[r²SCAN+rVV10] CdIn2Te3 (P3m1, No. 156): net magnetic moment = 0.00 μB/atom
[r²SCAN+D4] WO2Cl2 (Cc): calculated Kane energy of the transition across the least direct gap = 0.06 eV
[r2SCAN] HInNi4Pa (F-43m, No. 216): net magnetic moment = 0.00 μB/atom
[a learned potential, at 300 K with vibrations, on a structure that the potential relaxed and DFT didn't] LiCuSe (F-43m): volume at 300 K with vibrations by a learned potential = 16.61 Å³ per atom
[r²SCAN, for one domain at 0 K] K2SiH6 (potassium hexahydridosilicate) (P6_3mc, No. 186): size of the longitudinal piezoelectric coefficient d along c = 7.1 pC/N
[r²SCAN+rVV10] BaNb6S8 (P-3, No. 147): formation energy = -1.42 eV/atom
[r²SCAN+rVV10] LaZnSb2 (P4/nmm): spin polarisation of the current, negative for the minority spin = 0.0 %, root-mean-square Fermi velocity = 7.97 10⁵ m/s, lowest plasma frequency of any direction = 1.69 eV, resistivity times mean free path = 20.2 10⁻¹⁶ Ω m², resistivity times mean free path, along the best axis = 14.3 10⁻¹⁶ Ω m², resistivity times mean free path, along the worst axis = 113.6 10⁻¹⁶ Ω m²
[r²SCAN+rVV10] ThOCl2 (P21/m): net magnetic moment = 0.00 μB/atom
[at 0 K, r²SCAN] Na2SiO3 (sodium metasilicate) (Cmc2_1, No. 36): largest clamped Pockels coefficient r = 0.40 pm/V, largest clamped n³r over the permittivity along the field = 0.23 pm/V, clamped n³r in the best direction = 1.4 pm/V
[r2SCAN] O5SU (P2_1/m, No. 11): volume = 16.1 Å³/atom
[evGW0 from PBE] InPS4 (I-4, No. 82): least direct gap by evGW0 = 4.09 eV; vs measured: band gap = 3.44 eV
[HSE06] paraelectric lithium niobate (remark: without LO-TO splitting): highest zone-center phonon frequency = 907 cm-1; vs measured: LiNbO3 (R-3): highest zone-centre phonon = 738 cm⁻¹ (powder, Raman scattering)
[r2SCAN] KPaO3 (Pm-3m): volume = 16.5 Å³/atom
[r2SCAN] Au3NbTe4 (Fmm2, No. 42): density = 8.24 g/cm³, energy above competing phases = 76 meV/atom, cohesive energy = 3.45 eV/atom
[the learned potential PET-MAD, at its own relaxed structure and not DFT's] AsCd2In3Rb2 (P4/nmm, No. 129): volume in a learned potential, at its own relaxed structure = 30.13 Å³ per atom, formation energy in a learned potential, at its own relaxed structures = -0.287 eV per atom, energy above rivals in a learned potential, at its own relaxed structures = 55 meV per atom
[LDA] SrTl3 (Pm-3m), compare: mixture: volume in LDA = 27.62 Å³ per atom, formation energy in LDA = -0.337 eV per atom
[r2SCAN] B10Mg3Rh2 (Cmmm, No. 65): density = 4.49 g/cm³, cohesive energy = 5.38 eV/atom, states at Fermi level = 0.051 per eV per atom
[r2SCAN] LiH (Fm-3m): volume = 8.1 Å³/atom; vs measured: volume = 8.16 Å³/atom (diffraction)
[a calculation of effective masses (r²SCAN on HSE06's structure, without spin-orbit coupling)] CsO2Sb (C2/c, No. 15): mean hole mass = 3.13 mₑ, density-of-states mass of the electrons = 1.53 mₑ, electron mass in the lightest direction = 0.777 mₑ, electron mass in the heaviest direction = 1.342 mₑ, electrons' distance to the next band at their edge = 0.99 eV, density-of-states mass of the holes = 7.875 mₑ
[r2SCAN] ZnGaGeP3 (Cm): mean electron effective mass = 0.24 m_e
[PBEsol] AlCsS3Zn (Amm2, No. 38): formation energy = -1.12 eV/atom
[PBEsol] CuLaSn (P6_3mc, No. 186): density = 7.51 g/cm³, states at Fermi level = 0.15 per eV per atom
[HSE06] MgO3Pb (R-3, No. 148): volume = 12.1 Å³/atom
[r2SCAN] Fe2N5Tb3 (Immm, No. 71): formation energy = -1.25 eV/atom
[r2SCAN] BeC8Cd3N8S8 (P1, No. 1): formation energy = 0.02 eV/atom
[vdW-DF3-opt2] LuSSe (P4/nmm, No. 129): volume = 20.2 Å³/atom
[r2SCAN] Nb4PdSn2Si (I4/mcm): volume = 17.8 Å³/atom
[r²SCAN+rVV10] AuTe5Th (Cmcm, No. 63): density = 7.24 g/cm³, energy above competing phases = 93 meV/atom, cohesive energy = 3.83 eV/atom, states at Fermi level = 0.29 per eV per atom
[PBEsol] BaIr2P2 (I4/mmm): net magnetic moment = 0.00 μB/atom
[HSE06] Co2(CN2)3 (R-3c): calculated band gap = 2.59 eV
[r²SCAN+rVV10] IrTe4Y5 (R-3m, No. 166): width of the hyperbolic range of photon energy = 0.00 eV, chroma C* = 7, lightness L* = 56, redness a* = 0.00, yellowness b* = -7, least plasma energy over polarisations = 2.21 eV
[r²SCAN+D4] AuI (gold(I) iodide) (P4_2/ncm, No. 138): mean electron effective mass = 0.51 m_e